First-principles data

Compound & Symmetry & Case & Method & Remark & Result & observed \\
\hline
tetragonal Ga$_4$BSb$_5$ & #82 & - & PET-MAD-S 1.6 (machine-learned potential) & - & enthalpy of formation -0.09 eV/atom & - \\
Hf4RhCd & P4/mmm & - & r2SCAN meta-GGA & - & electronic DOS in a window of about ±0.2 eV centered on the Fermi energy 0.615 states/eV per atom; free-carrier plasma energy averaged over all directions 3.796 eV; free-carrier plasma energy in the ab plane 4.321 eV; free-carrier plasma energy in the c direction 2.427 eV; ρ$_{0λ}$ averaged over transport directions 15.25 10⁻¹⁶ Ω m²; bulk resistivity × MFP, basal plane 12.05 10⁻¹⁶ Ω m² & - \\
trigonal Al$_3$NPAs & #156 & - & TPSS & - & enthalpy of formation -0.52 eV/atom & - \\
tetragonal AlSi$_5$Mo$_2$Ru$_4$ & #139 & - & r2SCAN+SOC & - & electronic DOS in a window of about ±0.4 eV centered on the Fermi energy 0.502 states/eV per atom & - \\
orthorhombic CuRu$_2$W & #40 & - & HSE06 hybrid DFT & - & enthalpy of formation 0.12 eV/atom & - \\
triclinic In$_2$Si$_4$O$_{11}$ & #2 & - & sX-LDA & - & calculated electronic band gap 3.66 eV & - \\
Rh2PtCu2Al3 & Cmm2 & - & DFT-LDA & - & enthalpy of formation -0.57 eV/atom & - \\
trigonal GaMnInF$_6$ & #149 & (0001) in-plane biaxial strain of +3%, no out-of-plane cell relaxation & HSE06 hybrid DFT & without LO-TO splitting & top zone-centre optical mode 496 cm^-1 & - \\
Y2B & R-3m & - & GGA-PBEsol & - & electronic DOS in a window of about ±0.2 eV centered on the Fermi energy 1.765 states/eV per atom; ⟨v$_F$⟩ 1.791 10⁵ m/s & - \\
hexagonal NbTaC$_2$ & #174 & - & WC & - & enthalpy of formation -0.12 eV/atom & - \\
tetragonal Au$_2$ReTi$_3$ & #123 & - & r2SCAN meta-GGA & - & average volume per atom 16.4 Å^3/atom & - \\
tetragonal CaSiAs$_2$ & #122 & - & PBEsol0 & - & average volume per atom 23.4 Å^3/atom & - \\
rhombohedral Cu$_2$PdSr & #166 & with the lattice vectors of SrAgCu$_2$ & r2SCAN meta-GGA & - & phonon-limited in-plane resistivity ρ$_{ab}$ at 300 K 6.600 micro-ohm cm; ρ$_c$ (phonon-limited, 300 K) 30.61 micro-ohm cm; electron-phonon mass enhancement parameter λ 0.272; mean free path l$_e$ of conduction electrons at 300 K 14.10 nm & - \\
orthorhombic Co$_2$AuAgSr$_2$Si$_4$ & #21 & - & SevenNet-l3i5 (machine-learned potential) & - & average volume per atom 18.3 Å^3/atom & - \\
BaBTe3 & P1 & - & r2SCAN meta-GGA & - & transverse elastic wave velocity in the polycrystal 1.240 km s⁻¹; elastic-constant Debye temperature T$_D$ 124.6 K & - \\
tetragonal LiNaSeO$_4$ & #82 & - & HSE06 hybrid DFT & - & frequency of the lowest Γ-point optical mode (negative values denote imaginary frequencies) 126.3 cm^-1 & - \\
rhombohedral ZnCd$_3$Te$_4$ & #160 & - & GGA-PBEsol & - & elastic stiffness constant C$_{13}$ 28.90 GPa; elastic stiffness constant C$_{33}$ 74.53 GPa; elastic stiffness constant C$_{44}$ 13.67 GPa; Poisson's ratio (Hill) 0.337; longitudinal wave speed c$_L$ in a polycrystal 3.308 km s⁻¹; transverse elastic wave velocity in the polycrystal 1.639 km s⁻¹ & - \\
tetragonal NiCuSb & #129 & - & GGA-PBEsol & - & frequency of the lowest Γ-point optical mode (negative values denote imaginary frequencies) 94.94 cm^-1; phonon-limited in-plane resistivity ρ$_{ab}$ at 300 K 13.67 micro-ohm cm; ρ$_c$ (phonon-limited, 300 K) 13.06 micro-ohm cm; electron-phonon mass enhancement parameter λ 0.347; mean free path l$_e$ of conduction electrons at 300 K 7.392 nm & - \\
Sc3InYN5 & R3m & - & GGA-PBEsol & - & B$_0$ 196 GPa & - \\
tetragonal Hg$_3$La$_2$Sr & #123 & - & HSE06 hybrid DFT & - & average volume per atom 30.7 Å^3/atom & - \\
orthorhombic RuFeMn$_2$ & #25 & P = 4 GPa & HSE06 hybrid DFT & - & frequency of the lowest Γ-point optical mode (negative values denote imaginary frequencies) 88.61 cm^-1 & - \\
ZnS & R3m & +3% biaxial strain in the (0001) plane & HSE06 hybrid DFT & without LO-TO splitting & top zone-centre optical mode 330 cm^-1 & unstrained ZnS (F-43m): highest zone-centre phonon = 277 cm⁻¹ (Raman scattering at room temperature) \\
cubic AlCu$_4$Sc & #216 & - & r2SCAN meta-GGA & - & enthalpy of formation -0.32 eV/atom & - \\
orthorhombic ZrTaCN & #25 & - & r2SCAN meta-GGA & - & average volume per atom 11.6 Å^3/atom & - \\